- Ba4PdSe3 [Pm-3m]: r²SCAN+rVV10 theoretical band-gap energy 1.16 eV
- ordered Ga0.5Al0.5F3 [Fm-3m], (110) surface plane: r2SCAN meta-GGA ionization energy 10.77 eV
- HgBeF4 [I41/amd]: DD-RSH-CAM with spin-orbit coupling theoretical band-gap energy 8.53 eV
- Na2Sr2(O2)3 [C2/m]: HSEsol theoretical smallest direct band-gap energy Eg,dir 4.73 eV, theoretical band gap with SOC 4.51 eV, density ρ 3.99 g/cm^3, energy above the lowest-energy combination of other phases 22 meV/atom
- Zn4B6O13 [I-43m]: HSE06 hybrid DFT theoretical smallest direct band-gap energy Eg,dir 5.62 eV, density ρ 4.26 g/cm^3, energy above the lowest-energy combination of other phases -31 meV/atom; vs lab value: band gap = 5.82 eV (powder, absorption spectroscopy)
- Pt2BiSb3 [R-3]: r2SCAN meta-GGA G 59 GPa, Young's modulus (Y) 150 GPa
- NbAs [I41md], (112) surface: r2SCAN meta-GGA surface energy 1.92 J/m^2
- iridium diarsenide (IrAs2) [P2/c]: r2SCAN meta-GGA density ρ 10.68 g/cm^3, energy above the lowest-energy combination of other phases 23 meV/atom, atomisation energy per atom 4.81 eV atom⁻¹; vs lab value: IrAs2 (iridarsenite, P21/c): density = 10.92 g/cm³
- cubic boron nitride, (110) surface plane: r²SCAN+D4 surface energy 3.26 J/m^2
- Zn5S3F4 [P-4m2]: r²SCAN+rVV10 net magnetization 0.00 μB/atom
- Sr3Ca3Mn5TiO18 [I-4]: r²SCAN+U density ρ 5.09 g/cm^3, energy above the lowest-energy combination of other phases 38 meV/atom
- HfVSi2 [Pbam], (001) surface: r2SCAN meta-GGA surface energy 1.91 J/m^2